Simulation summary

At the DFT-r2SCAN level, beta-plumbic oxide shows a volume of 14 A^3/atom. Experimentally, PbO2 (P42/mnm) has a volume of 13.87 Å³/atom (diffraction).

At the DFT-PBEsol level, AgYO2 (space group P6_3/mmc, #194) shows a C33 of 268.1 GPa, a C44 of 9.99 GPa and a Poisson's ratio (Voigt–Reuss–Hill average) of 0.379.

According to DFT-PBEsol, Sn3AuPd12 (space group P4/mmm, #123) (-1% axial strain in the [001] direction) has a volume of 16 A^3/atom.

At the SevenNet-l3i5 (machine-learned potential) level, IrGe (space group C2/m, #12) shows a polycrystalline shear modulus in the Voigt-Reuss-Hill approximation of 46.85 GPa, a Hill-averaged Young's modulus of 130.0 GPa, a Poisson's ratio (Voigt–Reuss–Hill average) of 0.388, a vL (polycrystal) of 4.344 km s⁻¹, an isotropic aggregate VS of 1.858 km s⁻¹ and a θD from elastic constants of 247.1 K. In experiments on IrGe (Pnma), the Debye temperature is 160 K (polycrystal, calorimetric, T^3 term of normal-state low-temperature heat capacity).

At the DFT-PBEsol level, Ni4MnPtFe2 (space group P4/mmm, #123) (remark: without LO-TO splitting) shows a highest phonon wavenumber at q = 0 (without LO–TO splitting) of 291 cm^-1.

At the WC level, SrPb2Te3 (space group P-3m1) shows a CBM effective mass of 0.16 m_e.

At the rVV10 level, BiSnAg (space group I4mm, #107) shows a bulk elastic modulus of 50 GPa.

At the DFT-r2SCAN level, IrHfSr2O6 (space group C2/m, #12) (under 10 GPa pressure) shows a volume of 12 A^3/atom.

At the DFT-PBEsol level, Ni3Pt2Co3Fe8 (space group Amm2, #38) (under biaxial strain of -0.8% in the (100) plane) shows a volume of 11 A^3/atom.

According to DFT-HSE06, Au4SrSb4 (space group I4/m, #87) has an electronic DOS in a window of about ±0.2 eV centered on the Fermi energy of 0.209 states/eV per atom.

At the HSE06@PBE level, ordered In0.5Ga0.5P0.75As0.25 (space group Pm, #6) (under biaxial strain of +0.75% in the (001) plane) shows a theoretical minimum direct band gap of 0.904 eV.

At the DFT-HSE06 level, Bi4CuPd3Sr2 (space group P-4m2, #115) (-2.4% axial strain in the [100] direction) shows an electronic DOS in a window of about ±0.2 eV centered on the Fermi energy of 0.393 states/eV per atom and a uniaxial stress (tension positive) of -0.814 GPa.

At the HLE17 level, ZnCu2Ca2O2S2 (space group I4/mmm, #139) (remark: doubtful) shows a hole effective mass mh* harmonically averaged over directions of 1.086 m_e.

At the PET-OMat-S (machine-learned potential) level, L12 Mn3Ge shows a polycrystalline shear modulus in the Voigt-Reuss-Hill approximation of 69.45 GPa, a Hill-averaged Young's modulus of 182.7 GPa, a C11 of 205.2 GPa, a C12 of 144.2 GPa, a C44 of 119.3 GPa and a Poisson's ratio (Voigt–Reuss–Hill average) of 0.315.

At the mTASK level, ordered AlAs0.375Sb0.625 (space group R3m, #160) (ordered R3m structure with 12% unlike-atom pairs) shows a theoretical band gap of 1.8 eV.

According to GW (G0W0@r²SCAN), SrGe2I6 (space group C2/m, #12) (under biaxial strain of -1% in the (001) plane) has a theoretical band gap of 3.4 eV.

At the DFT-PBEsol level, stannite copper cadmium tin sulphide (-0.5% axial strain in the [110] direction) shows a volume of 21 A^3/atom.

At the HSE06+D3(BJ) level, C10H10Br4 (space group P21/c) (at 6 GPa) shows a theoretical minimum direct band gap of 3.633 eV.

According to DFT-r2SCAN, ordered BaMnRhAs1.5P0.5 (space group C2, #5) (under 3 GPa pressure) has a maximum first-shell bond length around rhodium of 2.378 angstrom and a volumetric strain of -3.396 %.

At the EAM (force field) level, ZrMo4 (space group I4/m, #87) shows a volume of 16 A^3/atom.

At the MACE-MPA-0 (machine-learned potential) level, Pb4Ni3Pt2 (space group P3m1, #156) shows a lowest Γ-point phonon frequency excluding acoustic modes (imaginary reported as negative) of 42.61 cm^-1.

At the DFT-PBEsol level, Ga2PdCo2IrMn2 (space group P4mm, #99) shows an electronic DOS in a window of about ±0.4 eV centered on the Fermi energy of 0.539 states/eV per atom, a spin polarisation in the vicinity of the Fermi level of 38.44 %, a maximum spin magnetic moment on a single atom of 3.323 μB and an energy relative to the P-4m2 ordering of 60.82 meV/atom.

According to PET-OMat-S (machine-learned potential), CdSnTeSe (space group P4/mmm, #123) has a polycrystalline shear modulus in the Voigt-Reuss-Hill approximation of 22.37 GPa, a Hill-averaged Young's modulus of 57.44 GPa, a C11 of 67.18 GPa, a C12 of 41.40 GPa, a C13 of 18.90 GPa and a C33 of 107.1 GPa.

According to DFT-PBEsol, Ni9TiZrY (space group R3m, #160) (under biaxial strain of -1% in the (0001) plane) has a theoretical band gap of 0.0 eV.